DFT results

| formula | symmetry | case | theory | volume [Å³/atom] | expt. |
|---|---|---|---|---|---|
| rock salt tin selenide | - | - | r²SCAN+SOC | 27.2 | volume = 27.27 Å³/atom (diffraction) |
| La2Pt3Pd3 | P-4m2 | biaxially strained by -1% in the (100) plane | PET-OMAD-S (machine-learned potential) | 18.0 | - |
| Hf9Re3FeSb | P63/mmc | - | PBE | 20.2 | - |
| Al2PAs | Ima2 | - | PBEsol | 21.7 | - |